Ni6Zn2N, (111)-oriented film, film thickness ~12 Å, plane indexed on the ordered lattice, Cu replacing the outermost Ni atoms by PBEsol+DMFT => largest screened d-shell local moment in the paramagnetic phase 0.104 μB, max. d-shell μ_inst 1.008 μB, quasiparticle mass renormalisation 1.415
Sr4CaB3N6 (Im-3m), C substitutional on N (C_N), 1 in every 12 substituted by vdW-DF-cx (remark: doubtful: it includes the strain energy of another functional's geometry) => substitution energy 1.94 eV
NaCNS (Pnma), Cl substitutional on S (Cl_S), 1 in every 8 substituted by DFT (r2SCAN) => calculated widest gap in the density of states around EF 3.021 eV, calculated highest occupied to lowest unoccupied eigenvalue gap 1.547 eV
Na2TlPS4 (I-42m), (1 0 0)-oriented surface, film 7.0 angstroms in thickness by DFT (LDA) (remark: doubtful: it includes the strain energy of another functional's geometry) => surface energy σ 0.37 J/m2
Ta3GeSi5, (001) film, about 13 Å thick ({0001} on the underlying hexagonal axes), with Pt for the outermost Si by WC => WF 4.76 eV
LaAuS2 (Pnnm), N substitutional on S (N_S), 1 in every 16 substituted by DFT-PBEsol => substitution energy 2.77 eV
CsPO2H2 (Pnma), (100) surface, 12.7 Å film by WC => electron affinity (EA) 0.84 eV
SrCuSF (P4/nmm) by PET-MAD-S 1.6 (machine-learned potential) => V/N 16.8 Å^3/atom; vs experimental value: volume = 16.94 Å³/atom (diffraction)